{"formula": "AgTe3 (silver telluride)", "sg": "Im-3m", "xc": "PBEsol", "computed electronic band gap [eV]": 0.00, "observed": "AgTe3 (phase not stated): band gap = 0 eV (a metal, no gap)"}
{"formula": "Fe2As", "sg": "P4/nmm", "case": "(100) surface, 8.9 Å film", "xc": "r2SCAN", "computed electronic band gap [eV]": 0.00, "observed": "bulk Fe2As (P4/nmm): band gap = 0 eV (metallic, no gap)"}
{"formula": "LaCN2Cl", "sg": "P2_1/m", "case": "(010) facet, 8.0 Å thick film", "xc": "PBEsol", "computed electronic band gap [eV]": 3.26}
{"formula": "zinc telluride", "case": "(110) facet, 8.7 Å thick film", "xc": "HSEsol", "computed electronic band gap [eV]": 2.54, "observed": "bulk ZnTe (zincblende, F-43m): band gap = 2.28 eV (300 K)"}
{"formula": "orthorhombic magnesium silicon nitride", "xc": "LDA", "computed electronic band gap [eV]": 4.14, "observed": "band gap = 5.6 eV (X-ray emission and absorption)"}
{"formula": "YScN2 (yttrium scandium nitride)", "sg": "P4/mmm", "case": "(110) facet, 11.7 Å thick film", "xc": "HSE03", "computed electronic band gap [eV]": 0.78}
{"formula": "Ba2SrCaNb4O12", "sg": "I4/mmm", "xc": "r2SCAN", "computed electronic band gap [eV]": 0.00}
{"formula": "Cs2Mg2Cl3I3", "sg": "Pm", "xc": "PBE0@PBE", "computed electronic band gap [eV]": 5.58}
{"formula": "SrCaF4", "sg": "R-3m", "case": "(11-20) surface, 7.9 Å film", "xc": "PBEsol", "computed electronic band gap [eV]": 5.70}
{"formula": "orthorhombic tridymite (silica)", "sg": "C222_1", "xc": "r2SCAN", "computed electronic band gap [eV]": 6.33, "observed": "SiO2 (phase not stated): band gap = 9.0 eV (indirect)"}
{"formula": "zinc-blende gallium nitride", "xc": "PBEsol", "computed electronic band gap [eV]": 1.73, "observed": "band gap = 3.3 eV (zincblende, 0 K)"}
{"formula": "cobalt(II) selenide", "sg": "P6_3/mmc", "case": "(10-10) facet, 12.3 Å thick film", "xc": "PBEsol", "computed electronic band gap [eV]": 0.00}
{"formula": "MgDy", "sg": "Pm-3m", "xc": "PBEsol", "computed electronic band gap [eV]": 0.00}
{"formula": "IrO2", "sg": "Pa-3", "xc": "PBEsol", "computed electronic band gap [eV]": 0.00, "observed": "IrO2 (rutile, P42/mnm): band gap = 0 eV (metallic, no gap)"}
{"formula": "bismuth trifluoride", "sg": "Pm-3m", "xc": "GLLB-SC", "computed electronic band gap [eV]": 5.47}
{"formula": "A-type lanthanum oxide", "xc": "HSE06@PBE", "computed electronic band gap [eV]": 5.78, "observed": "band gap = 6.0 eV"}
{"formula": "Pb2SnTiO6 (lead tin titanium oxide)", "sg": "I4/m", "xc": "HSE06", "computed electronic band gap [eV]": 3.54}
{"formula": "GeCSi6", "sg": "Pm", "xc": "PBEsol", "computed electronic band gap [eV]": 0.00}
{"formula": "rock-salt lanthanum antimonide", "case": "(001) facet, 13.1 Å thick film", "xc": "PBE", "computed electronic band gap [eV]": 0.00, "observed": "bulk LaSb (NaCl type, Fm-3m): band gap = 0 eV (a metal, no gap)"}
{"formula": "BC8 tin", "case": "(110) facet, 8.4 Å film with H-terminated surfaces", "xc": "PBE", "remark": "doubtful: the gap is so narrow that the bands may be crossed or inverted", "computed electronic band gap [eV]": 0.02, "observed": "bulk Sn (α (gray tin), Fd-3m): band gap = 0.0 eV (zero-gap)"}
{"formula": "FeCoB (iron cobalt boride)", "sg": "Fmmm", "case": "(110) facet, 7.1 Å thick film", "xc": "r2SCAN+rVV10", "computed electronic band gap [eV]": 0.00}
{"formula": "Ge2Se3S", "sg": "P1", "xc": "HSE06@PBE", "computed electronic band gap [eV]": 2.57}
{"formula": "YScInAlO6", "sg": "R3", "xc": "GW (G0W0 from PBE)", "computed electronic band gap [eV]": 5.31}
{"formula": "Tl4In4I3ClBr4", "sg": "I4mm", "xc": "PBE0@PBE", "computed electronic band gap [eV]": 2.81}
{"formula": "alpha-titanium nitride bromide", "case": "sheet, 1-layer", "xc": "PBE+D3(BJ)", "computed electronic band gap [eV]": 0.62}
{"formula": "W3MoTe7Se", "sg": "Pm", "case": "sheet, 1-layer", "xc": "PBE", "computed electronic band gap [eV]": 0.00}
{"formula": "silver arsenate", "sg": "P-43n", "xc": "PBEsol+D3(BJ)", "computed electronic band gap [eV]": 0.00, "observed": "optical gap = 1.55 eV (from a Tauc plot for direct transitions, at an unstated temperature, by diffuse reflectance, on a powder)"}
{"formula": "cesium hexachlorogermanate", "sg": "Fm-3m", "case": "(111) facet, 17.1 Å thick film", "xc": "LAK", "computed electronic band gap [eV]": 2.86}
{"formula": "KYS2 (potassium yttrium sulfide)", "sg": "R-3m", "case": "(11-20) facet, 4.1 Å thick film", "xc": "HSE06@PBE", "computed electronic band gap [eV]": 4.08, "observed": "KYS2 (R-3m): band gap = 4.01 eV (doped, band edge in photoluminescence excitation)"}
{"formula": "bismuth oxyselenide", "sg": "I4/mmm", "xc": "PBEsol0", "computed electronic band gap [eV]": 1.76}
{"formula": "silver indium telluride", "sg": "I-42d", "case": "(110) facet, 9.1 Å thick film", "xc": "PBEsol", "computed electronic band gap [eV]": 1.05, "observed": "bulk AgInTe2 (chalcopyrite, I-42d): band gap = 0.96 eV"}
{"formula": "rock-salt yttrium nitride", "case": "(001) facet, 12.3 Å thick film", "xc": "HSE06@PBE", "computed electronic band gap [eV]": 1.35, "observed": "bulk YN (Fm-3m): band gap = 1.5 eV"}